* orthorhombic Si2N2O [Cmc21, #36]: r²SCAN volume 11.9 Å³/atom; vs experiment: volume = 11.82 Å³/atom (diffraction)
* InGaSe2 [Cm]: PET-OMAD-S+D3(BJ) (machine-learned potential) volume 25.3 Å³/atom